First-principles data

PBEsol run on Ti₁₂Al₆C₅N (P-31m, #162) finished: V/N = 14 Å³ per atom
HSE06+D3 run on ordered W₀.₅Mo₀.₅S₂ (Pc, #7) finished: V/N = 18 Å³ per atom
HSE06 run on YCuS₂ (P3m1, #156) finished: V/N = 20 Å³ per atom [measured: YCuS2 (Pnma): volume 21.06 Å³/atom (diffraction)]
optPBE-vdW run on Zr₆MnSn₂ (P-62m, #189) finished: V/N = 22 Å³ per atom
r2SCAN run on Cs3Ag2Cl3Br2 (I4/mmm) finished: V/N = 37 Å³ per atom
HSE06 run on Ta₃Mo₁₃ (Pm-3m, #221) finished: V/N = 16 Å³ per atom
r2SCAN run on RhNiCu₂ (I-4m2, #119) finished: V/N = 12 Å³ per atom
AM05 run on Rh₃In₂S₂ shandite finished: V/N = 17 Å³ per atom
MACE-MPA-0 (machine-learned potential) run on BaIn₂O₄ (Fd-3m, #227) finished: V/N = 17 Å³ per atom [measured: BaIn2O4 (P21/c): volume 14.68 Å³/atom (diffraction)]
OFR2 run on TiCu₃Ni₂ (R3m, #160) finished: V/N = 12 Å³ per atom
r2SCAN run on Ta₃Mo₃CN₅ (P2, #3) finished: V/N = 10 Å³ per atom
r2SCAN run on SrPtWO₆ (P312, #149) finished: V/N = 14 Å³ per atom
PET-OMat-S (machine-learned potential) run on CaAuInGa (Cmc21) finished: V/N = 22 Å³ per atom
r2SCAN+D3(BJ)-ATM run on rubidium aluminate (I-42d, #122) finished: V/N = 15 Å³ per atom [measured: RbAlO2 (Fd-3m): volume 15.47 Å³/atom (diffraction)]
PBEsol run on MgCe₆Sn (P4/mmm, #123) finished: V/N = 26 Å³ per atom
rev-vdW-DF2 run on Sn₂PtSe₄S₂ (C2/m, #12) finished: V/N = 24 Å³ per atom
PET-OMat-S (machine-learned potential) run on Cu₁₂AlSn₃ (P-6m2, #187) finished: V/N = 14 Å³ per atom
r2SCAN-L run on Ba₂Al₂P₂O (I4/mmm, #139) finished: V/N = 24 Å³ per atom
MACE-MPA-0 (machine-learned potential) run on Cu₂GeSe₂Te (Imm2, #44) finished: V/N = 24 Å³ per atom
r2SCAN+D3(BJ) run on Au2ZnAl2 (Pmmn) finished: V/N = 17 Å³ per atom
PBEsol run on U2CoPtSn (Pmc21) finished: V/N = 19 Å³ per atom
MACE-MPA-0+D3(BJ) (machine-learned potential) run on AlSnO₃ (P-31m, #162) finished: V/N = 14 Å³ per atom
r2SCAN run on BaSr₂FeSn₂O₉ (P-3m1, #164) finished: V/N = 13 Å³ per atom
PBEsol run on MgFe₃O₄ (Pm-3m, #221) finished: V/N = 10 Å³ per atom
PET-OMat-S (machine-learned potential) run on MoRu₂ (C2/m, #12) finished: V/N = 14 Å³ per atom
PBEsol run on V₄Rh₄Co (I4/mmm, #139) finished: V/N = 13 Å³ per atom
PET-MAD-S 1.6 (machine-learned potential) run on CuPN₂ (Fdd2, #43) finished: V/N = 10 Å³ per atom
HSE06 run on Lu3Ru2Ni (P4/mmm) finished: V/N = 18 Å³ per atom
r2SCAN run on Co₃BSn (Pm-3m, #221) finished: V/N = 11 Å³ per atom
PBEsol run on Y₆GaSn₂ (P-62m, #189) finished: V/N = 27 Å³ per atom
r2SCAN+rVV10 run on cobalt phosphoselenide (P2₁3, #198) finished: V/N = 14 Å³ per atom
r2SCAN run on MgHg4S3Se2 (F222) finished: V/N = 27 Å³ per atom